First-principles data

| Compound | Symmetry | Method | Atomic volume [Å^3/atom] | observed |
|---|---|---|---|---|
| trigonal Fe<sub>2</sub>O<sub>3</sub> | P-31c | r2SCAN+U | 10.3 | Fe2O3 (R-3c): volume = 10.09 Å³/atom (diffraction) |